| crystal | space group | system | functional | remark | result | experiment |
|---|---|---|---|---|---|---|
| wurtzite CuCl | P63mc | -1% biaxial strain in the (0001) plane | GFN1-xTB (tight binding) | - | strain-induced change in total energy 0.940 meV atom⁻¹; average in-plane stress (tensile positive) -0.722 GPa | - |
| TlInZr₂O₆ | Amm2 | - | DFT (PBEsol) | - | ΔH_f -2.32 eV atom⁻¹ | - |
| Co2NiSi6 | I4/mmm | +2.4% biaxial strain in the (001) plane | DFT (PBE) | without LO-TO splitting | highest phonon wavenumber at q = 0 (without LO–TO splitting) 412 cm-1 | - |
| In₇GaTe₄Se₄ | Pm | - | r2SCAN+D3(BJ) | - | electron band mass 0.11 m_e | - |
| SnPbZr2O6 | Pmm2 | +0.75% uniaxial strain along [010] | DFT (PBE) | - | lattice constant a 4.127 Å; cell parameter along the b axis 8.367 Å; c lattice constant 4.324 Å; crystallographic density D_x 6.721 g/cc; avg. NN distance r_NN 2.134 Å; shortest Zr–X distance (X in the first shell) 1.967 Å | - |
| Ga₂AlBP₄ | Pm | - | HSE06@PBE | - | calculated minimum vertical band gap 1.527 eV | - |
| Rb2MnTe2 | Ibam | - | PBEsol+U | - | max. atomic spin moment m_s 4.466 μ_B | - |
| LaPd₅ | P6/mmm | - | DFT (r2SCAN) | - | N(E) within ~0.2 eV of E_F 0.791 states/eV per atom | - |
| Zn6GaAl3O12 | Cm | +2% uniaxial strain along [001] | MACE-MPA-0 (machine-learned potential) | - | strain-induced change in total energy 1.636 meV atom⁻¹; uniaxial stress (+ tensile, − compressive) 2.362 GPa | - |
| CuTaS3 | Pnma | -1.5% uniaxial strain along [001] | DFT (PBE) | - | calculated minimum vertical band gap 0.388 eV | CuTaS3 (Pnma): optical gap 1.0 eV (roughly, at an unstated temperature, by diffuse reflectance, on a powder) |
| ScTaMo₂ | P2/m | - | revTPSS | doubtful: it includes the strain energy of another functional's geometry | ΔH_f 0.12 eV atom⁻¹ | - |
| Sn₂SSe | Pmc2₁ | - | rVV10 | - | Hill-averaged shear modulus G_H 16.48 GPa; Young's modulus (Voigt–Reuss–Hill average) 41.77 GPa; Poisson's ratio ν_H in the Hill approximation 0.268 | - |